Simulation summary

| compound | space group | case | observed | method | remark | result |
|---|---|---|---|---|---|---|
| NbSSe | P-3m1 | - | - | PBE+D3(BJ) | - | density 5.655 g/cm³; mean distance to the nearest neighbour 2.505 Å; lattice constant a 3.367 Å; lattice constant c 12.20 Å; mean distance from the Nb site to its 6 nearest neighbours 2.530 Å |
| N4Sn3 | P31c | - | N4Sn3 (γ, spinel, Fd-3m): density 7.42 g/cm³ | DFT-LDA | - | density 5.905 g/cm³; mean distance to the nearest neighbour 2.016 Å; lattice constant a 9.044 Å; lattice constant c 6.544 Å; mean distance from the Sn site to its 4 nearest neighbours 2.027 Å |
| rocksalt AsSc | - | - | a = 5.487 Å (NaCl type) | DFT (PBE) | - | density 4.824 g/cm³; mean distance to the nearest neighbour 2.743 Å; lattice constant a 5.486 Å; mean distance from the Sc site to its 6 nearest neighbours 2.743 Å |
| ordered HfSi0.75Ge0.25 | P2/m | - | - | DFT (PBE) | - | density 9.993 g/cm³; mean distance to the nearest neighbour 2.715 Å; lattice constant a 4.887 Å; lattice constant b 3.916 Å; lattice constant c 7.562 Å; β of the conventional cell 90.27 ° |
| L21 GeMnNi2 | - | - | a = 5.822 Å (L2_1 Heusler, cubic, 300 K, x-ray diffraction) | DFT (PBEsol) | - | density 8.702 g/cm³; mean distance to the nearest neighbour 2.476 Å; lattice constant a 5.718 Å; mean distance from the Ni site to its 8 nearest neighbours 2.476 Å |
| Al2HfO6Pb | R32 | - | - | DFT (PBEsol) | - | density 8.553 g/cm³; mean distance to the nearest neighbour 1.970 Å; lattice constant a 5.292 Å; lattice constant c 12.87 Å; mean distance from the Pb site to its 3 nearest neighbours 2.389 Å |
| ordered NbP0.5As0.5 | P-6m2 | - | - | DFT (PBE) | - | density 7.216 g/cm³; mean distance to the nearest neighbour 2.568 Å; lattice constant a 3.347 Å; lattice constant c 6.917 Å; mean distance from the Nb site to its 8 nearest neighbours 2.777 Å |
| BaF4Zn | R-3m | - | - | DFT (PBEsol) | - | density 5.172 g/cm³; mean distance to the nearest neighbour 2.224 Å; lattice constant a 4.143 Å; lattice constant c 18.06 Å; mean distance from the Zn site to its 8 nearest neighbours 2.314 Å |
| CaSrSn2O6 | Pmm2 | - | - | DFT (PBE) | - | density 5.546 g/cm³; mean distance to the nearest neighbour 2.156 Å; lattice constant a 4.090 Å; lattice constant b 8.170 Å; lattice constant c 4.132 Å; mean distance from the Sn site to its 6 nearest neighbours 2.057 Å |
| KCu3VS4 | P-43m | - | - | DFT (PBEsol) | - | density 3.684 g/cm³; mean distance to the nearest neighbour 2.307 Å; lattice constant a 5.691 Å; mean distance from the V site to its 4 nearest neighbours 2.172 Å |
| Te2MoO9 | P4/mmm | - | - | DFT-LDA | - | density 5.101 g/cm³; mean distance to the nearest neighbour 1.882 Å; lattice constant a 3.774 Å; lattice constant c 11.32 Å; mean distance from the Te site to its 6 nearest neighbours 1.890 Å |
| BiCr2 | I4/mmm | - | - | DFT (PBEsol) | doubtful | density 10.47 g/cm³; mean distance to the nearest neighbour 2.595 Å; lattice constant a 3.021 Å; lattice constant c 10.88 Å; mean distance from the Bi site to its 14 nearest neighbours 3.077 Å |
| Cu3MgPdV3 | P4mm | - | - | DFT (PBEsol) | - | density 7.430 g/cm³; mean distance to the nearest neighbour 2.570 Å; lattice constant a 3.769 Å; lattice constant c 7.462 Å; mean distance from the Mg site to its 12 nearest neighbours 2.683 Å |
| CaPb | P4/mmm | - | - | DFT (PBEsol) | - | density 7.162 g/cm³; mean distance to the nearest neighbour 3.387 Å; lattice constant a 3.553 Å; lattice constant c 4.542 Å; mean distance from the Pb site to its 10 nearest neighbours 3.420 Å |
| cubic O3SrTi | Pm-3m | ε_[110] = -1%, uniaxial | unstrained O3SrTi (Pm-3m): density 5.122 g/cm³ (293 K) | DFT (PBEsol) | - | density 5.179 g/cm³; mean distance to the nearest neighbour 2.100 Å; shortest distance from Ti to its first shell of neighbours 1.941 Å; longest distance from Ti to its first shell of neighbours 1.952 Å; mean transverse strain 0.247 % |
| NaCl-type SbSn | - | (001) biaxial strain, ε = +2.4% | unstrained SbSn (B1, Fm-3m): density 6.94 g/cm³ | DFT (PBEsol) | - | density 6.782 g/cm³; mean distance to the nearest neighbour 3.028 Å; shortest distance from Sn to its first shell of neighbours 3.028 Å; longest distance from Sn to its first shell of neighbours 3.118 Å; strain normal to the (001) plane -0.553 % |